Simulation summary

crystal; space group; system; expt.; functional; remark; volume [Å³/atom]
BaSeSO6; R3, No. 146; -; -; SevenNet-0+D3(BJ) (machine-learned potential); -; 20.4
HfZr3Pd2; P4mm; -; -; vdW-DF3-opt1; -; 19.4
MoN; P63/mmc, No. 194; under biaxial strain of -1.2% in the (11-20) plane; unstrained MoN (P63mc): volume 10.01 Å³/atom (diffraction); r2SCAN+SOC; -; 9.8
KRbLi2ZrTe4; P2, No. 3; -; -; SG4; -; 33.9
Sn2CSi5; P-42m, No. 111; -; -; SevenNet-0 (machine-learned potential); -; 20.1
CaAg3Ga2; Cmmm; -; -; HSE06; -; 20.0
In2S3; R-3c, No. 167; under biaxial strain of -0.5% in the (10-10) plane; unstrained In2S3 (R-3c): volume 21.83 Å³/atom (diffraction); r²SCAN; -; 22.2
SrGa4O7; C2/c, No. 15; +1.6% uniaxial deformation along [001]; unstrained SrGa4O7 (C2/c): volume 14.11 Å³/atom (diffraction); PBEsol; -; 14.3
AgGaSTe; Cc, No. 9; -; -; BLYP; -; 28.5
B2 FeAl; -; -; volume 12.32 Å³/atom (diffraction); optB86b-vdW; doubtful: the cell isn't fully relaxed; 11.6
Ag4Zn2Ge; Cmmm, No. 65; -; -; r²SCAN; -; 17.3
KNbO3; P4mm; -; volume 12.98 Å³/atom (diffraction); AM05; -; 12.9